First-principles data

formula  space group  case  functional  remark  result  experiment
In4GaAs5  Imm2, No. 44  (1 0 0)-oriented surface, d_slab = 8.6 Å  PBE  -  electron affinity χ 4.08 eV  -
eta-AuSn4  Ccce  -  r2SCAN  -  density of states N(E) averaged over approximately E_F ± 0.2 eV 0.405 states/eV per atom  -
Si6C3SnGe2  Cm  -  MACE-MPA-0 (machine-learned potential)  -  G_VRH 40.89 GPa; VRH-averaged elastic modulus E 109.2 GPa; ω_max(Γ) of the simulation cell 638.8 1/cm; mixing energy relative to Si2CSn and Si2CGe in the R3m structure -2.249 meV/atom; Poisson's ratio (Voigt–Reuss–Hill average) 0.335; empirically predicted hardness H_V 6.174 GPa  -
InGaAsBi  R3m, No. 160  (11-20)-oriented surface, d_slab = 8.9 Å  PBE  -  mean nearest-neighbour distance 2.604 Å; separation of the film's two opposite outermost atomic planes 7.530 Å; shortest interatomic contact 2.470 Å  -
CuSi2P3  P3m1, No. 156  (11-20)-oriented surface, d_slab = 3.7 Å  PBE  -  IP 5.36 eV  -
Cd4SeS2Te  Pm, No. 6  -  Stillinger-Weber (force field)  -  v_t (polycrystal) 2.407 km s⁻¹; elastic-constant Debye temperature T_D 263.3 K  -
Zn6S2SeTe3  P3m1, No. 156  Ga at the Zn position (site 4 of 6), Ga doping level: 16.7%  r2SCAN  -  a 4.179 Å; cell length c 19.96 Å; average distance from the impurity site to the 4 nearest atoms 2.536 Å; ΔV/V (per-atom volumes) 2.640 %  -
In2TeSe  P63mc  sheet, 1 layer  HSE06  doubtful  IP 5.80 eV  -
Ga2AlP2As  P3m1, No. 156  -  HSEsol  -  calculated maximum bandgap in the neighbourhood of the Fermi energy 2.130 eV; calculated energy gap between occupied and unoccupied states 2.130 eV  -
infinite-layer CaCuO2  -  In at the Cu position, site fraction 1/8  PBE+D3(BJ)  -  density of states N(E) averaged over approximately E_F ± 0.4 eV 0.152 states/eV per atom  -
nickeline (NiAs)  -  (10-10)-oriented surface, d_slab = 6.2 Å  MACE-MPA-0 (machine-learned potential)  -  surface formation energy 0.77 J m-2  -
GaAlS3  C2/m  (100) surface, 22.7 Å film  r2SCAN  -  electron affinity χ 5.28 eV  -
D022 TaAl3  I4/mmm, No. 139  (1 0 0)-oriented surface, d_slab = 7.7 Å  RPBE  doubtful: it includes the strain energy of another functional's geometry  surface formation energy 1.91 J m-2  -
In2SiGeO7  Cm, No. 8  -  TPSS  doubtful: it includes the strain energy of another functional's geometry  ΔH_f -1.99 eV per atom  -
Hg2ZnSeTe2  I-4m2  (100) surface, 4.5 Å film  SevenNet-0+D3(BJ) (machine-learned potential)  -  surface formation energy 0.25 J m-2  -
B2NP  R3m, No. 160  (11-20)-oriented surface, d_slab = 8.7 Å  PBE  -  mean nearest-neighbour distance 1.637 Å; separation of the film's two opposite outermost atomic planes 8.144 Å; shortest interatomic contact 1.487 Å  -
TiNi5BSi2  Amm2  -  MACE-MPA-0 (machine-learned potential)  -  incompressibility 187 GPa  -
GdInN2  R-3m  (11-20) surface, 3.5 Å film  PBE  -  magnetization M 1.75 μB/atom  -
Ga2AlN3  P3m1, No. 156  (11-20)-oriented surface, d_slab = 9.5 Å  HSE06@PBE  -  calculated minimum direct band gap 3.212 eV  Ga2AlN3 (alloy, P63mc): band gap = 4.09 eV (film, photoluminescence peak)
RhPt  R-3m, No. 166  -  PET-MAD-S 1.6 (machine-learned potential)  -  average volume per atom 14.6 A^3/atom  -
ZrN  I4/mmm  -  LDA  -  density of states N(E) averaged over approximately E_F ± 0.4 eV 0.328 states/eV per atom  -
LuAu2In  Fm-3m  Pb substituting for In, 1 in 8  PET-OMat-S (machine-learned potential)  -  ΔE_sub 0.67 eV  -
PbSnTeSe  P4/mmm, No. 123  -  PBEsol  -  average volume per atom 30.1 A^3/atom  -
MgCl2  Pmma, No. 51  -  PET-MAD-S 1.6+D3(BJ) (machine-learned potential)  -  average volume per atom 22.6 A^3/atom  MgCl2 (P-3m1): volume = 22.68 Å³/atom (diffraction)